Ni6GeTe2 [I4mm], P at the Te position (P(Te)) (8-fold site), on 1 of 8 sublattice sites
functional: r2SCAN
cell length a: 3.647 Å
unit cell dimension c: 19.16 Å
avg. dopant–NN distance (8 neighbors): 2.250 Å
change in average atomic volume: -1.457 %

Ru2CoNi [P-6m2], (11-20) surface, 6.5 Å film
functional: PBEsol
D(E) averaged from about 0.2 eV below to about 0.2 eV above E_F: 1.505 states/eV per atom
spin polarization near the Fermi level: 6.44 %
maximum atom-resolved spin moment: 1.635 μ_B

Co2HfSi2 [I4/mmm], Ga at the Si position (Ga(Si)), on 1 of 10 sublattice sites
functional: r2SCAN
cell length a: 3.713 Å
unit cell dimension c: 9.570 Å
avg. dopant–NN distance (5 neighbors): 2.312 Å
change in average atomic volume: 0.973 %

body-centered cubic Au, substitutional Zr impurity (Zr(Au)), on 1 of 32 sublattice sites
functional: HSE06
D(E) averaged from about 0.4 eV below to about 0.4 eV above E_F: 0.231 states/eV per atom

YInSe3 [P21/m], (100) surface, 7.0 Å film
functional: r2SCAN
calculated direct gap E_g,dir: 2.255 eV

Co2PtTe6 [P-31m], (11-20) surface, 13.4 Å film
functional: HSE06
calculated band gap: 0.0 eV

IrNi4, slab cut parallel to the (100) plane, thickness ≈ 8 Å, indexed as {310} in the underlying cubic cell
functional: r2SCAN
remark: doubtful
vacuum work function: 4.7 eV

MgNi3F8 [R-3m]
functional: vdW-DF
maximum atom-resolved spin moment: 1.685 μ_B

RhCoPt2 [R-3m], (11-20) facet, film thickness 9.4 Å
functional: MACE-MPA-0 (machine-learned potential)
E_surf: 2.2 J m-2

BaSc2HfO6 [Pmc21], neutral antisite Sc on the Ba sublattice (Sc(Ba)), 40-atom supercell
functional: r2SCAN+D3(BJ)
calculated largest energy gap near the Fermi level: 4.177 eV
calculated energy gap between occupied and unoccupied states: 0.000 eV

LaCoAl [Pbcm]
functional: HISS
remark: doubtful: it relaxed to a cell whose proportions differ from the given one's by over 8%
D(E) averaged from about 0.4 eV below to about 0.4 eV above E_F: 0.299 states/eV per atom

MgZn5Ge3O12 [P1]
functional: r2SCAN
highest zone-center phonon frequency of the computed cell: 809.7 1/cm
ΔE_mix vs. R-3 Zn2GeO4 and R-3 Mg2GeO4: -0.876 meV/atom

Nb2VMo [F-43m], (110) facet, film thickness 8.9 Å
functional: r2SCAN
average nearest-neighbour interatomic distance: 2.613 Å
extent of the slab's atomic coordinates along the surface normal: 6.787 Å
minimum nearest-neighbour distance: 2.557 Å

hcp Ag [P63/mmc]
functional: r2SCAN
cell length a: 2.900 Å
unit cell dimension c: 4.766 Å
experiment: a = 2.93, c = 4.79 Å (diffraction)

Zr2CrZn [P4/mmm], (110) facet, film thickness 9.2 Å
functional: HSE06
remark: doubtful: it includes the strain energy of another functional's geometry
E_surf: 0.8 J m-2

ordered CuGa0.5Al0.5Se2 [I-42m], As at the Se position (As(Se)), on 1 of 16 sublattice sites
functional: r2SCAN
cell length a: 5.529 Å
unit cell dimension c: 11.35 Å
avg. dopant–NN distance (4 neighbors): 2.367 Å
change in average atomic volume: 0.039 %